{"formula": "Ta2CoAl3", "sg": "R-3m", "xc": "SevenNet-l3i5 (machine-learned potential)", "elastic constant C44 [GPa]": 76.46, "νH": 0.303, "polycrystalline longitudinal sound velocity [km s⁻¹]": 5.359, "S-wave velocity of the polycrystalline material [km s⁻¹]": 2.848, "Debye characteristic temperature from elastic data [K]": 386.7}
{"formula": "Fe2Co5Ni3", "sg": "P3m1", "xc": "PET-OMat-S (machine-learned potential)", "elastic constant C44 [GPa]": 54.83, "νH": 0.297, "polycrystalline longitudinal sound velocity [km s⁻¹]": 5.286, "S-wave velocity of the polycrystalline material [km s⁻¹]": 2.841, "Debye characteristic temperature from elastic data [K]": 425.1}
{"formula": "LaNd2SnO", "sg": "P4/mmm", "xc": "SevenNet-0 (machine-learned potential)", "elastic constant C44 [GPa]": 11.13, "νH": 0.392, "polycrystalline longitudinal sound velocity [km s⁻¹]": 3.600, "S-wave velocity of the polycrystalline material [km s⁻¹]": 1.521, "Debye characteristic temperature from elastic data [K]": 175.0}
{"formula": "FeRh4ZnCd2", "sg": "P4/mmm", "xc": "MACE-MPA-0 (machine-learned potential)", "remark": "not the ground state", "elastic constant C44 [GPa]": 70.11, "νH": 0.355, "polycrystalline longitudinal sound velocity [km s⁻¹]": 4.601, "S-wave velocity of the polycrystalline material [km s⁻¹]": 2.184, "Debye characteristic temperature from elastic data [K]": 293.9}
{"formula": "SrCaMgH6", "sg": "P3m1", "xc": "PET-MAD-S 1.6 (machine-learned potential)", "elastic constant C44 [GPa]": 41.02, "νH": 0.206, "polycrystalline longitudinal sound velocity [km s⁻¹]": 6.079, "S-wave velocity of the polycrystalline material [km s⁻¹]": 3.697, "Debye characteristic temperature from elastic data [K]": 542.6}
{"formula": "BaNiPdP4", "sg": "I-4m2", "xc": "SevenNet-l3i5 (machine-learned potential)", "elastic constant C44 [GPa]": 34.21, "νH": 0.359, "polycrystalline longitudinal sound velocity [km s⁻¹]": 5.112, "S-wave velocity of the polycrystalline material [km s⁻¹]": 2.395, "Debye characteristic temperature from elastic data [K]": 302.1}
{"formula": "BaTaCoO6", "sg": "P312", "xc": "MACE-MPA-0 (machine-learned potential)", "elastic constant C44 [GPa]": 28.58, "νH": 0.341, "polycrystalline longitudinal sound velocity [km s⁻¹]": 4.674, "S-wave velocity of the polycrystalline material [km s⁻¹]": 2.296, "Debye characteristic temperature from elastic data [K]": 312.2}
{"formula": "Ga4AlBP6", "sg": "P3m1", "xc": "GFN1-xTB (tight binding)", "elastic constant C44 [GPa]": 36.69, "νH": 0.286, "Vickers hardness (empirical model) [GPa]": 5.854, "polycrystalline longitudinal sound velocity [km s⁻¹]": 6.194, "S-wave velocity of the polycrystalline material [km s⁻¹]": 3.388, "Debye characteristic temperature from elastic data [K]": 410.4}
{"formula": "TaGeSb", "sg": "P4/nmm", "xc": "PET-OMat-S (machine-learned potential)", "elastic constant C44 [GPa]": 78.19, "νH": 0.261, "polycrystalline longitudinal sound velocity [km s⁻¹]": 4.568, "S-wave velocity of the polycrystalline material [km s⁻¹]": 2.596, "Debye characteristic temperature from elastic data [K]": 319.3}
{"formula": "L12 TiPd3", "sg": "Pm-3m", "xc": "r²SCAN", "elastic constant C44 [GPa]": 118.2, "νH": 0.294, "polycrystalline longitudinal sound velocity [km s⁻¹]": 5.606, "S-wave velocity of the polycrystalline material [km s⁻¹]": 3.026, "Debye characteristic temperature from elastic data [K]": 410.1}
{"formula": "Sc2Ru3Co", "sg": "R-3m", "xc": "PET-OMat-S (machine-learned potential)", "elastic constant C44 [GPa]": 51.74, "νH": 0.360, "polycrystalline longitudinal sound velocity [km s⁻¹]": 5.581, "S-wave velocity of the polycrystalline material [km s⁻¹]": 2.612, "Debye characteristic temperature from elastic data [K]": 350.0}
{"formula": "In5AsSb4", "sg": "R-3m", "xc": "PET-MAD-S 1.6 (machine-learned potential)", "elastic constant C44 [GPa]": 37.99, "νH": 0.288, "polycrystalline longitudinal sound velocity [km s⁻¹]": 3.537, "S-wave velocity of the polycrystalline material [km s⁻¹]": 1.928, "Debye characteristic temperature from elastic data [K]": 213.3}
{"formula": "WCo2", "sg": "Fd-3m", "xc": "GGA-PBEsol", "elastic constant C44 [GPa]": 184.7, "highest spin moment of any atom [μ_B]": 0.159, "νH": 0.282, "polycrystalline longitudinal sound velocity [km s⁻¹]": 6.103, "S-wave velocity of the polycrystalline material [km s⁻¹]": 3.361, "Debye characteristic temperature from elastic data [K]": 492.7}
{"formula": "CaB2O3F2", "sg": "P31m", "xc": "r²SCAN", "elastic constant C44 [GPa]": 27.18}
{"formula": "MoIrRu3Ni3", "sg": "P-4m2", "xc": "MACE-MPA-0 (machine-learned potential)", "elastic constant C44 [GPa]": 151.5, "νH": 0.307, "polycrystalline longitudinal sound velocity [km s⁻¹]": 5.929, "S-wave velocity of the polycrystalline material [km s⁻¹]": 3.130, "Debye characteristic temperature from elastic data [K]": 441.5}
{"formula": "Co3Ni5Al4", "sg": "P3m1", "xc": "SevenNet-l3i5 (machine-learned potential)", "elastic constant C44 [GPa]": 43.93, "νH": 0.391, "polycrystalline longitudinal sound velocity [km s⁻¹]": 5.908, "S-wave velocity of the polycrystalline material [km s⁻¹]": 2.499, "Debye characteristic temperature from elastic data [K]": 371.6}
{"formula": "TaIr3", "sg": "I4/mmm", "xc": "MACE-MPA-0 (machine-learned potential)", "elastic constant C44 [GPa]": 238.5, "νH": 0.274, "polycrystalline longitudinal sound velocity [km s⁻¹]": 5.545, "S-wave velocity of the polycrystalline material [km s⁻¹]": 3.096, "Debye characteristic temperature from elastic data [K]": 414.9}
{"formula": "MoCu3Al6", "sg": "P3m1", "xc": "SevenNet-0 (machine-learned potential)", "elastic constant C44 [GPa]": 23.24, "νH": 0.455}
{"formula": "Cd6Ni", "sg": "R-3", "xc": "SevenNet-l3i5 (machine-learned potential)", "elastic constant C44 [GPa]": 5.41, "νH": 0.456, "polycrystalline longitudinal sound velocity [km s⁻¹]": 2.723, "S-wave velocity of the polycrystalline material [km s⁻¹]": 0.773, "Debye characteristic temperature from elastic data [K]": 96.42}
{"formula": "Pt3CuAl2", "sg": "P3m1", "xc": "MACE-MPA-0 (machine-learned potential)", "elastic constant C44 [GPa]": 54.08, "νH": 0.361, "polycrystalline longitudinal sound velocity [km s⁻¹]": 4.192, "S-wave velocity of the polycrystalline material [km s⁻¹]": 1.953, "Debye characteristic temperature from elastic data [K]": 267.0}
{"formula": "FePtAuCu", "sg": "I-4m2", "xc": "EAM (force field)", "elastic constant C44 [GPa]": 77.37, "νH": 0.372, "polycrystalline longitudinal sound velocity [km s⁻¹]": 3.930, "S-wave velocity of the polycrystalline material [km s⁻¹]": 1.775, "Debye characteristic temperature from elastic data [K]": 250.7}
{"formula": "PbGe3", "sg": "P-4m2", "xc": "PET-OMat-S (machine-learned potential)", "elastic constant C44 [GPa]": 31.30, "νH": 0.285, "polycrystalline longitudinal sound velocity [km s⁻¹]": 3.539, "S-wave velocity of the polycrystalline material [km s⁻¹]": 1.939, "Debye characteristic temperature from elastic data [K]": 210.6}
{"formula": "Zr2Te", "sg": "P63/mmc", "xc": "PET-OMat-S (machine-learned potential)", "elastic constant C44 [GPa]": 72.99, "νH": 0.235, "polycrystalline longitudinal sound velocity [km s⁻¹]": 4.779, "S-wave velocity of the polycrystalline material [km s⁻¹]": 2.814, "Debye characteristic temperature from elastic data [K]": 319.8}
{"formula": "MoSeTe", "sg": "P3m1", "xc": "rVV10", "elastic constant C44 [GPa]": 9.39, "νH": 0.274}
{"formula": "Fe5PtPdNi3", "sg": "P4mm", "xc": "PET-OMat-S (machine-learned potential)", "elastic constant C44 [GPa]": 119.8, "νH": 0.230, "polycrystalline longitudinal sound velocity [km s⁻¹]": 5.045, "S-wave velocity of the polycrystalline material [km s⁻¹]": 2.988, "Debye characteristic temperature from elastic data [K]": 427.9}
{"formula": "Zr3TaNb8", "sg": "R3m", "xc": "SevenNet-0 (machine-learned potential)", "elastic constant C44 [GPa]": 23.22, "νH": 0.416, "polycrystalline longitudinal sound velocity [km s⁻¹]": 4.448, "S-wave velocity of the polycrystalline material [km s⁻¹]": 1.689, "Debye characteristic temperature from elastic data [K]": 210.2}
{"formula": "Nb2CuAl3", "sg": "R-3m", "xc": "MACE-MPA-0 (machine-learned potential)", "elastic constant C44 [GPa]": 85.29, "νH": 0.243, "polycrystalline longitudinal sound velocity [km s⁻¹]": 6.675, "S-wave velocity of the polycrystalline material [km s⁻¹]": 3.890, "Debye characteristic temperature from elastic data [K]": 516.9}
{"formula": "AgLiWO4", "sg": "I-4", "xc": "PET-OMat-S (machine-learned potential)", "elastic constant C44 [GPa]": 15.24, "νH": 0.359, "polycrystalline longitudinal sound velocity [km s⁻¹]": 3.084, "S-wave velocity of the polycrystalline material [km s⁻¹]": 1.445, "Debye characteristic temperature from elastic data [K]": 189.3}
{"formula": "TaCu2Al5", "sg": "I4/mmm", "xc": "MACE-MPA-0 (machine-learned potential)", "elastic constant C44 [GPa]": 76.73, "νH": 0.302, "polycrystalline longitudinal sound velocity [km s⁻¹]": 6.012, "S-wave velocity of the polycrystalline material [km s⁻¹]": 3.204, "Debye characteristic temperature from elastic data [K]": 437.8}
{"formula": "Mn2Co3Si", "sg": "P63/mmc", "xc": "MACE-MPA-0 (machine-learned potential)", "elastic constant C44 [GPa]": 68.47, "νH": 0.278, "polycrystalline longitudinal sound velocity [km s⁻¹]": 5.892, "S-wave velocity of the polycrystalline material [km s⁻¹]": 3.265, "Debye characteristic temperature from elastic data [K]": 476.5}
{"formula": "SrNi2P2", "sg": "I4/mmm", "xc": "SevenNet-l3i5 (machine-learned potential)", "elastic constant C44 [GPa]": 23.28, "νH": 0.321, "polycrystalline longitudinal sound velocity [km s⁻¹]": 4.187, "S-wave velocity of the polycrystalline material [km s⁻¹]": 2.150, "Debye characteristic temperature from elastic data [K]": 279.5, "expt.": "SrNi2P2 (Immm): Debye temperature = 348 K (calorimetric, specific heat)"}
{"formula": "AgCuZnGeTe4", "sg": "I-4", "xc": "SevenNet-0 (machine-learned potential)", "elastic constant C44 [GPa]": 12.37, "νH": 0.401, "polycrystalline longitudinal sound velocity [km s⁻¹]": 3.173, "S-wave velocity of the polycrystalline material [km s⁻¹]": 1.292, "Debye characteristic temperature from elastic data [K]": 140.6}